compound & space group & case & experiment & theory & result \\
\hline
MoRuCo2 & P4/mmm & on the lattice of TaRuCo2 & - & PBEsol & DOS within ~0.2 eV of E$_F$ 0.984 states/eV per atom; average v$_F$ 2.927 10⁵ m/s; largest local spin magnetic moment μ$_{spin}$ 0.000 μ_B; ħω_p (directional average) 4.900 eV; unscreened plasma energy in the basal plane 4.524 eV; Drude plasma frequency for light polarized along c 5.575 eV \\
TaZrB$_2$ & P4/mmm, tetragonal & - & - & PBEsol & DOS within ~0.2 eV of E$_F$ 0.315 states/eV per atom; average v$_F$ 7.700 10⁵ m/s; G$_{VRH}$ 132.3 GPa; VRH-averaged elastic modulus E 329.4 GPa; single-crystal elastic constant C11 376.4 GPa; single-crystal elastic constant C12 189.4 GPa \\
Nb$_2$TaCN$_2$ & P$\bar{6}$m2, hexagonal & - & - & r²SCAN & DOS within ~0.2 eV of E$_F$ 0.392 states/eV per atom; G$_{VRH}$ 201.8 GPa; VRH-averaged elastic modulus E 499.7 GPa; single-crystal elastic constant C11 582.2 GPa; single-crystal elastic constant C12 202.1 GPa; single-crystal elastic constant C13 123.6 GPa \\
AgCd & Pm-3m & at 6 GPa & - & PBEsol & DOS within ~0.2 eV of E$_F$ 0.240 states/eV per atom; average v$_F$ 14.81 10⁵ m/s; ħω_p (directional average) 9.437 eV; orientation-averaged ρλ product 8.623 10⁻¹⁶ Ω m² \\
WTaC & P3m1, trigonal & - & - & PBEsol & DOS within ~0.2 eV of E$_F$ 0.325 states/eV per atom; average v$_F$ 6.763 10⁵ m/s; G$_{VRH}$ 174.7 GPa; VRH-averaged elastic modulus E 439.3 GPa; single-crystal elastic constant C11 544.8 GPa; single-crystal elastic constant C12 147.7 GPa \\
AlTi$_2$C MAX phase & P6$_3$/mmc, hexagonal & +3% (0001) biaxial strain & - & r²SCAN & DOS within ~0.2 eV of E$_F$ 0.321 states/eV per atom; strain energy 26.52 meV per atom; mean in-plane stress (negative in compression) 9.711 GPa \\
Be2B & Fm-3m & on the lattice of Be2C & - & PBE+D3 & DOS within ~0.2 eV of E$_F$ 0.216 states/eV per atom; average v$_F$ 10.37 10⁵ m/s \\
In$_2$NSb & R3m, rhombohedral & at the lattice parameters of In$_2$NAs & - & r²SCAN & DOS within ~0.2 eV of E$_F$ 0.260 states/eV per atom; ħω_p (directional average) 3.191 eV; unscreened plasma energy in the basal plane 3.629 eV; Drude plasma frequency for light polarized along c 2.051 eV; orientation-averaged ρλ product 30.25 10⁻¹⁶ Ω m²; resistivity–mean free path product in the basal plane 24.55 10⁻¹⁶ Ω m² \\
hcp La & P63/mmc & at 2 GPa & - & r2SCAN+SOC & DOS within ~0.2 eV of E$_F$ 1.659 states/eV per atom \\
ε-Ti2N & P42/mnm & - & - & LDA & DOS within ~0.2 eV of E$_F$ 0.474 states/eV per atom \\
alpha-tin & - & +0.75% (110) biaxial strain & - & PW91 & DOS within ~0.2 eV of E$_F$ 0.090 states/eV per atom; strain energy 0.864 meV per atom; mean in-plane stress (negative in compression) 0.519 GPa \\
NaCl-type yttrium monosulfide & - & - & shear modulus = 48.88 GPa (NaCl type, polycrystal), Young's modulus = 125.5 GPa (single crystal, isotropic average of ultrasonic single-crystal elastic constants), C11 = 250 GPa, C12 = 20 GPa & PBE & DOS within ~0.2 eV of E$_F$ 0.465 states/eV per atom; average v$_F$ 8.564 10⁵ m/s; G$_{VRH}$ 43.61 GPa; VRH-averaged elastic modulus E 113.4 GPa; single-crystal elastic constant C11 228.8 GPa; single-crystal elastic constant C12 27.52 GPa \\